orthorhombic WGaCs$_{3}$O$_{6}$ in Cmc2$_{1}$
functional: r2SCAN
remark: without LO-TO splitting
ω$_{max}$(Γ): 940 cm⁻¹

tetragonal GaAgI$_{4}$ in I$\bar{4}$
functional: r2SCAN+rVV10
remark: without LO-TO splitting
ω$_{max}$(Γ): 217 cm⁻¹

orthorhombic VBaKO$_{4}$ in Pnma
functional: r2SCAN
remark: without LO-TO splitting
ω$_{max}$(Γ): 898 cm⁻¹

Ruddlesden-Popper Sr2ZrO4 in I4/mmm
functional: r2SCAN
remark: without LO-TO splitting
ω$_{max}$(Γ): 595 cm⁻¹

rhombohedral BiAgS$_{2}$ in R$\bar{3}$m
functional: r2SCAN
remark: without LO-TO splitting
ω$_{max}$(Γ): 252 cm⁻¹

tellurite (TeO$_{2}$)
functional: r2SCAN+D4
remark: without LO-TO splitting
ω$_{max}$(Γ): 758 cm⁻¹
experimental value: TeO2 (P41212): highest zone-centre phonon = 786 cm⁻¹ (at 85 K, by Raman scattering, on a single crystal)

tetragonal PbS$_{2}$ in I4/mcm
functional: r2SCAN+rVV10
remark: without LO-TO splitting
ω$_{max}$(Γ): 499 cm⁻¹

tetragonal SiO$_{2}$ in I$\bar{4}$m2
functional: r2SCAN+rVV10
remark: without LO-TO splitting
ω$_{max}$(Γ): 1178 cm⁻¹
experimental value: SiO2 (rutile (stishovite), P42/mnm): highest zone-centre phonon = 967 cm⁻¹ (Raman scattering)